Computed values

Compound; Space group; System; Theory; Remark; Result; experiment
orthorhombic magnesium germanium nitride(100) surface; -; 13.7 Å thick film; r2SCAN meta-GGA; -; electron affinity (EA) 3.21 eV; -
CrPAs(100) surface; C2/m; 14.6 Å thick film; r2SCAN meta-GGA; doubtful: it includes the strain energy of another functional's geometry; surface formation energy 1.29 J/m²; -
Si3C; P-4m2; neutral carbon monovacancy (V_{C}), cell size N_atoms = 32; GFN1-xTB (tight binding); -; density of electronic states g(E) within roughly 0.4 eV on either side of the Fermi level 0.181 states/eV per atom; -
AlGaN2; R-3m; neutral nitrogen monovacancy (V_{N}), cell size N_atoms = 52; r2SCAN meta-GGA; -; "theoretical largest spacing between adjacent energy levels near the Fermi level 2.553 eV; theoretical energy separation between the highest filled and lowest empty states 0.000 eV"; -
SnGeSi4O12; C2; -; r2SCAN meta-GGA; -; formation energy per atom -2.57 eV/atom; -
spinel trisilicon tetranitride; -; -; SevenNet-0 (machine-learned potential); -; formation energy per atom -0.98 eV/atom; formation enthalpy -776 kJ/mol (powder, oxide melt drop solution calorimetry)
2H-WSe2; P63/mmc; neutral W vacancy, 24-atom cell, Se-rich; PET-OMat-S (machine-learned potential); doubtful: it includes the strain energy of another functional's geometry; defect formation enthalpy ΔHf 2.59 eV; -
SnGeSTe(11-20) surface; R3m; 6.2 Å thick film; HSE06@PBE; -; theoretical direct gap Eg,dir 0.894 eV; -
Zn2InAlGa2O8; Cm; -; DFT (PBE); -; "density ρ 5.651 g/cm³; mean nearest-neighbour distance 1.960 angstrom; unit-cell parameter a 17.43 angstrom; b-axis lattice constant 3.253 angstrom; length of lattice vector c 5.633 angstrom; lattice angle β of the conventional cell 96.49 °"; -
HfZr2TaS8; -; zirconium-site yttrium (Y_{Zr}) (site 1 of 2) in a sheet, sublattice concentration 1/4; r2SCAN meta-GGA; -; vacuum work function 5.30 eV; -
SnO; Pmn21; sheet, 1 layer; PBE+D3(BJ); -; "mean nearest-neighbour distance 2.138 angstrom; thickness d from the bottommost to the topmost atom 2.658 angstrom; unit-cell parameter a 3.358 angstrom; b-axis lattice constant 3.971 angstrom"; -
RhPt; R-3m; -; optB88-vdW; -; density of electronic states g(E) within roughly 0.4 eV on either side of the Fermi level 1.557 states/eV per atom; -
TaIrO4; Pmn2_1; -; DFT (PBE); -; density of electronic states g(E) within roughly 0.4 eV on either side of the Fermi level 0.352 states/eV per atom; -
CsCl-type HfCo(110) surface; -; 13.2 Å thick film; rev-vdW-DF2; not the ground state; net magnetization 0.12 Bohr magnetons per atom; -
barium silicide; P4_332; -; PET-MAD-S 1.6 (machine-learned potential); -; "longitudinal sound speed in the polycrystalline material 4.758 km/s; transverse sound velocity vt of the polycrystalline aggregate 2.764 km/s; θD from elastic constants 310.9 K"; BaSi2 (Pnma): longitudinal speed of sound 4.1 km/s (measured sound velocity), Debye temperature 260 K
B2 CoAl; Pm-3m; (110) surface, 10.0 Å film; SevenNet-0 (machine-learned potential); -; surface formation energy 2.02 J/m²; -
β-trilithium antimonide; -; -; DFT (PBEsol); -; unit-cell parameter a 6.492 angstrom; a = 6.559 Å (β, cubic)
hcp Ni; P63/mmc; -; DFT (PBE); -; "density of electronic states g(E) within roughly 0.2 eV on either side of the Fermi level 2.075 states/eV per atom; mean Fermi speed 2.056 10⁵ m/s; degree of spin polarisation around EF -83.33 %; highest spin magnetic moment among all atomic sites 0.604 μ_B"; Ni (fcc, Fm-3m): ordered moment 0.6 μB (for Ni, 0 K, neutron diffraction)
HfTi7Si8; Pm; -; r2SCAN+rVV10; -; density of electronic states g(E) within roughly 0.4 eV on either side of the Fermi level 0.362 states/eV per atom; -
Ti3Co3GeSi2; P31m; -; DFT (PBEsol); -; "unit-cell parameter a 5.975 angstrom; length of lattice vector c 3.736 angstrom"; -
InGaSSe; R3m; two-dimensional structure, number of layers: 1; HSE06@PBE; doubtful; electron affinity (EA) 4.21 eV; -
CsRb3H4; Pm-3m; neutral H interstitial, 32-atom cell; r2SCAN meta-GGA; -; "total spin moment ms of the cell 1 μ_B; highest spin magnetic moment among all atomic sites 0.021 μ_B"; -
In7Te10; R32; tellurium-site iodine (I_{Te}) (site 2 of 5), sublattice concentration 1/20; DFT (PBEsol); -; "unit-cell parameter a 14.77 angstrom; length of lattice vector c 19.11 angstrom; avg. dopant–NN distance (2 neighbors) 2.877 angstrom; per-atom volume change ΔV/V0 0.057 %"; -
HgSiN2(11-20) surface; P3m1; 6.3 Å thick film; DFT (PBE); doubtful: the cells may differ in a second way, such as a distortion that only some of them made, so their differences needn't come from the stated change; theoretical band-gap energy 1.73 eV; -
InGaSe2; Cm; sheet, 2 layers; HSE06@PBE; -; theoretical band-gap energy 1.82 eV; -
WReO6; P4/mmm; -; DFT (PBE); -; "unit-cell parameter a 5.395 angstrom; length of lattice vector c 3.812 angstrom"; -
GeSiN2O; P2_1; -; DFT (PBEsol); -; V/N 12.9 A^3/atom; -
GaAlO3; Cm; -; DFT (PBEsol); -; "unit-cell parameter a 12.07 angstrom; b-axis lattice constant 2.981 angstrom; length of lattice vector c 5.720 angstrom; density ρ 4.811 g/cm³; mean nearest-neighbour distance 1.826 angstrom; average nearest-neighbor distance around Al (CN = 4) 1.843 angstrom"; -
Tl3AsSe2S; Cm; (010) surface, 4.8 Å film; r2SCAN meta-GGA; -; electron affinity (EA) 2.46 eV; -
TaMoC2(11-20) surface; P-6m2; 4.4 Å thick film; DFT-LDA; -; surface formation energy 3.54 J/m²; -
alpha-PbO2-type germanium oxide(100) surface; -; 4.3 Å thick film; DFT (PBEsol); -; surface formation energy 1.49 J/m²; -
Ta6C2N; P312; -; DFT (PBEsol); -; "density ρ 15.46 g/cm³; mean nearest-neighbour distance 2.156 angstrom; unit-cell parameter a 5.331 angstrom; length of lattice vector c 4.903 angstrom; average nearest-neighbor distance around N (CN = 6) 2.153 angstrom; average nearest-neighbor distance around C (CN = 6) 2.164 angstrom"; -